r2SCAN gives FeNiSn2Ta2 (space group I-42d) an electron effective mass of 0.87 mₑ.

r2SCAN gives BaO4Tm2 (space group Pnma) a Ba-site V_zz of -11.9 ×10²¹ V/m², a quadrupole asymmetry parameter for barium of 0.52, a Ba NQCC (absolute value) of 67.7 MHz and a highest ν_NQR(Ba) of 35.4 MHz.

HSE06 gives Bi(SeO3)Cl (space group P212121) a theoretical E_g (direct) of 4.85 eV, a theoretical E_g^SOC of 4.07 eV and a theoretical spin-orbit-corrected direct band-gap energy of 4.10 eV.

r2SCAN predicts that SrLaPd4Sn2 (space group P-6m2) has a Sr-site V_zz of -5.46 ×10²¹ V/m², a quadrupole asymmetry parameter for strontium of 0.00, a Sr NQCC (absolute value) of 40.3 MHz, a highest ν_NQR(Sr) of 6.71 MHz, a La-site V_zz of -10.6 ×10²¹ V/m² and a quadrupole asymmetry parameter for lanthanum of 0.00.

r2SCAN gives CuIn3Sn (space group C2/m) a L* of 93, a redness (a*) of 0.00, a b* coordinate in CIELAB colour space of 0.00 and a chroma in the CIE L*a*b* colour space of 0.00.

r2SCAN predicts that Mo3NZn2 (space group P4_132) has a Mo-site V_zz of 8.88 ×10²¹ V/m², a quadrupole asymmetry parameter for molybdenum of 0.46, a Mo NQCC (absolute value) of 4.72 MHz, a highest ν_NQR(Mo) of 1.37 MHz, a Zn-site V_zz of -2.20 ×10²¹ V/m² and a quadrupole asymmetry parameter for zinc of 0.00.

r²SCAN+rVV10 gives ordered Sn0.5Ge0.5S2 (space group C2/m) a bulk modulus K of 38 GPa.

r2SCAN gives K2BaOsO4 (space group I-4m2) a μ_0M_s of 0.17 T.

r2SCAN gives AlGa2Nb (space group I-4m2) a bulk modulus K of 139 GPa.

r2SCAN predicts that GaPtY2 (space group P4/mmm) has an Y 4d PDOS at E_F (states/eV/Y atom) of 0.48, a Pt 5d PDOS at E_F (states/eV/Pt atom) of 0.23, a Ga 4s PDOS at E_F (states/eV/Ga atom) of 0.046 and a Ga 4p PDOS at E_F (states/eV/Ga atom) of 0.36.

r2SCAN gives ScSiZn (space group Pnma) an interband imaginary permittivity ε″ at 3 eV of 17 and an interband imaginary permittivity ε″ at 5 eV of 11.

HSE06 gives CsI6RbTc (space group P312) a theoretical E_g (direct) of 2.20 eV.

r2SCAN predicts that Ba2NH (space group R-3m) has a modulus of elasticity in shear of 20.7 GPa, a Young's modulus of 51.9 GPa, a Poisson's ratio σ of 0.26, a volumetric mass density of 5.01 g/cm^3, a hydrostatic bulk modulus of 34.9 GPa and a universal anisotropy factor A_U of 0.37.

r²SCAN+rVV10 predicts that C13H10N4S (space group C2/c) has an average QTAIM atomic volume of C of 10.7 Å^3, an average QTAIM atomic volume of H of 6.4 Å^3, an average QTAIM atomic volume of N of 11.3 Å^3 and an average QTAIM atomic volume of S of 31.7 Å^3.

r2SCAN predicts that As4Co2Hf3Pd2 (space group Pm) has a 4s-projected electron count per As site in the occupied bands of 1.5, an occupied As 4s band center relative to the Fermi level of -12.22 eV, a 4p-projected electron count per As site in the occupied bands of 3.7 and an occupied As 4p band center relative to the Fermi level of -4.38 eV.

r2SCAN gives Ga9Mn13 (space group C2/m) an average Mn Bader charge of 0.30 e and an average Ga Bader charge of -0.43 e.

HSE06 gives C16H8F2N2O2 (space group P21/c) a theoretical E_g (direct) of 1.56 eV and a theoretical E_g^SOC of 1.46 eV. In experiments on C16H8F2N2O2 (P21/c), the optical gap is 1.66 eV (film, 20 nm, UV-vis absorption).

r²SCAN+rVV10 shifted to the HSE06 gap predicts that C5H8AgBrN2 (space group C2/m) has a refractive index in the long-wavelength limit of 1.82, an optical permittivity ε_opt of 3.31, a RI at 589 nm of 1.87, a zero-frequency electronic birefringence Δn(0) of 0.122, a birefringence at 589 nm of 0.106 and a reciprocal dispersive power of 21.

r2SCAN gives Ir2NiW (space group I4/mmm) an average W Bader charge of 1.25 e, an average Ni Bader charge of 0.09 e and an average Ir Bader charge of -0.67 e.

r2SCAN predicts that CdZnS2 (space group Pmn21) has a C44 of 21.6 GPa, a C55 of 20.4 GPa and a C66 of 23.3 GPa.

r²SCAN+rVV10 predicts that NbNiPdTe3 (space group P2_1/m) has an average QTAIM atomic volume of Ni of 13.6 Å^3, an average QTAIM atomic volume of Pd of 18.2 Å^3, an average QTAIM atomic volume of Nb of 14.5 Å^3 and an average QTAIM atomic volume of Te of 32.0 Å^3.

r²SCAN+rVV10 gives C15H22N2 (space group P2_1) a mean atomic volume of 8.4 A^3/atom.

r2SCAN gives AsHf3P2 (space group P6_3/mmc) a mean atomic volume of 18.4 A^3/atom.

r²SCAN+rVV10 shifted to the HSE06 gap predicts that Br6KRbZr (space group P-31c) has a refractive index for 589 nm light polarised normal to the c axis of 1.84 and a refractive index for 589 nm light polarised parallel to the c-axis of 1.85.